Calculated properties

As measured, Hf2Au (I4/mmm) has a volume of 20.19 Å³/atom (diffraction). We ran r2SCAN on Hf2Au in I4/mmm and found that its average volume per atom is 20.3 Å³ per atom. Experiment gives ErAu (Pm-3m) a = 3.535 Å (diffraction). We ran r2SCAN on ErAu in #221 and found that its cell parameter a is 3.536 Å.